Calculated properties

r2SCAN+rVV10 run on Al2TiLaO6 (space group P4/mmm) finished: net magnetic moment μ = 0.1 μB/atom
rVV10 run on Rh2PuSi2 (space group I4/mmm), under biaxial strain of +3% in the (100) plane (remark: not the ground state) finished: net magnetic moment μ = 1.1 μB/atom
PBEsol+SOC run on Fe2AlB2 (space group Cmmm) finished: net magnetic moment μ = 0.5 μB/atom [experiment: saturation moment per atom = 0.5 μB (orthorhombic AlFe2B2 type, powder, SQUID magnetometry)]
AM05 run on Mn2ScBa3O9 (space group P-3m1) finished: net magnetic moment μ = 0.0 μB/atom
DFT (PBEsol) run on neptunium phosphide (space group Fm-3m) finished: net magnetic moment μ = 1.8 μB/atom
r2SCAN+SOC run on ThCr2Si2-type Co2SmP2, +1.6% strain applied along the [001] axis (remark: doubtful: the cells may be in different spin or electronic states, so their differences needn't come from the stated change) finished: net magnetic moment μ = 1.4 μB/atom
MS-B86bl run on Fe3Cr3Ge2 (space group R32) finished: net magnetic moment μ = 0.6 μB/atom
DFT-LDA run on full-Heusler Co2FeGe finished: net magnetic moment μ = 1.3 μB/atom [experiment: saturation moment per atom = 1.385 μB (full-Heusler)]
mBJ run on lanthanum chromium oxide (space group R-3c), under biaxial strain of +3% in the (10-10) plane finished: net magnetic moment μ = 0.0 μB/atom
SCAN run on copper(II) metavanadate (space group P-1) finished: net magnetic moment μ = 0.1 μB/atom
rMS-RPBEl run on SnScGd (space group I4/mmm) finished: net magnetic moment μ = 2.6 μB/atom
r2SCAN meta-GGA run on IrRb2Cl2Br4 (space group I4/mmm) finished: net magnetic moment μ = 0.1 μB/atom
PBE+U run on Ba5Ni2VO10 (space group I4/mmm) finished: net magnetic moment μ = 0.2 μB/atom
rSCAN run on L12 Pd3V, under biaxial strain of +1% in the (001) plane (remark: doubtful: the cells may be in different spin or electronic states, so their differences needn't come from the stated change) finished: net magnetic moment μ = 0.4 μB/atom
BEEF-vdW run on V2LuO6 (space group C2/m) finished: net magnetic moment μ = 0.1 μB/atom
r2SCAN+D3(BJ) run on VSe2 (space group P-3m1), spins ferromagnetic (remark: doubtful) finished: net magnetic moment μ = 0.4 μB/atom